With r²SCAN, we obtain for ScNb3C3 in P1 a volume per atom of 13.1 Å³ per atom. With r²SCAN, we obtain for Mn2Ti Laves phase a volume per atom of 14.2 Å³ per atom. In the lab, it shows a volume of 13.38 Å³/atom (diffraction).